{"formula": "PbTe", "sg": "P63/mmc", "case": "(10-10) surface", "xc": "r2SCAN+rVV10", "surface energy [J/m2]": 0.39}
{"formula": "NaGeBO4", "sg": "I-4", "xc": "the RPA on the volume (on PBEsol's orbitals)", "volume by the RPA [Å³ per atom]": 11.43}
{"formula": "Mg₂SnSiAs₄", "sg": "I4̄", "xc": "HSE06 with spin-orbit coupling", "theoretical band gap [eV]": 1.82}
{"formula": "BaPt₂P₃", "sg": "P2₁/c", "xc": "hybrid DFT (HSE06)", "theoretical band gap [eV]": 0.47}
{"formula": "Ba₂Sr₂As₂O", "sg": "I4/mmm", "xc": "DFT (r2SCAN)", "shear modulus [GPa]": 31, "Young's modulus [GPa]": 76}
{"formula": "β-FeSi₂", "expt.": "band gap = 0.85 eV (orthorhombic β, 298 K, direct)", "xc": "DFT (r2SCAN)", "theoretical band gap [eV]": 0.96}
{"formula": "In3AlN4", "sg": "I-42m", "xc": "hybrid DFT (HSE06)", "theoretical least direct gap [eV]": 1.48}
{"formula": "MnNi₃Ga", "sg": "Immm", "xc": "DFT (r2SCAN)", "largest atomic moment [μB]": 3.54, "magnetisation [T]": 0.96, "size of the spin polarisation at Fermi level [%]": 3, "lead of parallel spins over the best other order [meV per magnetic atom]": 63}
{"formula": "YCoNi", "sg": "Imma", "case": "(001) surface", "xc": "DFT (r2SCAN)", "surface energy [J/m2]": 1.62}
{"formula": "HgCd₂Te₃", "sg": "Cc", "xc": "hybrid DFT (HSE06)", "theoretical band gap [eV]": 1.01}
{"formula": "Zr₂GeTe", "sg": "R3m", "xc": "DFT (r2SCAN)", "formation energy [eV/atom]": -0.97}
{"formula": "ye'elimite (Ca₄Al₆O₁₂(SO₄))", "sg": "I4̄3m", "xc": "diffusion Monte Carlo on cohesion (with LDA's fixed nodes)", "cohesive energy by diffusion Monte Carlo [eV per atom]": 5.89}
{"formula": "MgAl₂SiN₄", "sg": "Pmn2₁", "case": "(120) surface", "xc": "r2SCAN+rVV10", "surface energy [J/m2]": 2.43}
{"formula": "Fe4Pt", "sg": "I4/m", "case": "(101) surface", "xc": "DFT (r2SCAN)", "surface energy [J/m2]": 2.31}
{"formula": "BaCoTeO₆", "sg": "P312", "xc": "r2SCAN+U", "bulk modulus [GPa]": 104}
{"formula": "breithauptite (NiSb)", "sg": "P6₃/mmc", "expt.": "formation enthalpy = -66.2 kJ/mol (NiAs type, 298 K)", "xc": "OFR2", "formation energy [eV/atom]": -0.28}
{"formula": "MnSb₄O₁₂", "sg": "P1", "xc": "hybrid DFT (HSE06)", "largest atomic moment [μB]": 2.55, "magnetisation [T]": 0.00, "lead of parallel spins over the best other order [meV per magnetic atom]": -2}
{"formula": "LaPtGe", "sg": "I4₁md", "expt.": "bulk modulus = 144 GPa (tetragonal, non-centrosymmetric ordered alpha-ThSi2 type, 300 K, high-pressure synchrotron powder XRD)", "xc": "DFT (r2SCAN)", "bulk modulus [GPa]": 108}
{"formula": "Fe2WO6", "sg": "P42/mnm", "xc": "r2SCAN+U", "shear modulus [GPa]": 101, "Young's modulus [GPa]": 262}
{"formula": "chalcopyrite ZnSnP₂", "xc": "DFT (r2SCAN)", "volume [Å³/atom]": 22.6}
{"formula": "AlSb", "xc": "the RPA on a reaction (on r2SCAN's orbitals)", "energy to give off solid Sb by the RPA [eV per Sb atom]": 0.65}
{"formula": "CsSc₅Se₈", "sg": "C2/m", "xc": "DFT (r2SCAN)", "magnetic moment [μB/atom]": 0.00}
{"formula": "K₄Mg₃H₁₀", "sg": "I4/mmm", "xc": "DFT (r2SCAN)", "theoretical band gap [eV]": 3.73}
{"formula": "ZrMn4Ni15", "sg": "P4/mmm", "xc": "DFT (r2SCAN)", "bulk modulus [GPa]": 189}
{"formula": "C₉H₁₁O₂N₃S", "sg": "Cc", "xc": "r2SCAN+D4", "density [g/cm³]": 1.54, "energy above competing phases [meV/atom]": 221}
{"formula": "NaBaNb₂O₆", "sg": "P4/mmm", "xc": "DFT (r2SCAN)", "formation energy [eV/atom]": -2.94}
{"formula": "LiH₃As₂O₇", "sg": "C2/m", "xc": "DFT (r2SCAN)", "volume [Å³/atom]": 10.3}
{"formula": "Ba2MgTe3", "sg": "Pnma", "xc": "DFT (r2SCAN)", "density [g/cm³]": 4.97, "energy above competing phases [meV/atom]": 6, "cohesive energy [eV/atom]": 3.86}
{"formula": "HfFeAl", "sg": "Cmcm", "case": "(010) surface", "xc": "DFT (r2SCAN)", "work function [eV]": 4.01}
{"formula": "Fe₂B₇", "sg": "Pbam", "xc": "DFT (r2SCAN)", "remark": "the magnetic order is undecided", "magnetic moment [μB/atom]": 0.00}
{"formula": "CdZn₇Se₈", "sg": "F4̄3m", "xc": "hybrid DFT (HSE06)", "theoretical band gap with spin-orbit coupling [eV]": 2.01, "density [g/cm³]": 5.23, "energy above competing phases [meV/atom]": 11}
{"formula": "Rb₂Na₄Zn₂O₅", "sg": "P4₂/mnm", "case": "no spin", "xc": "r2SCAN+rVV10", "theoretical band gap [eV]": 1.78}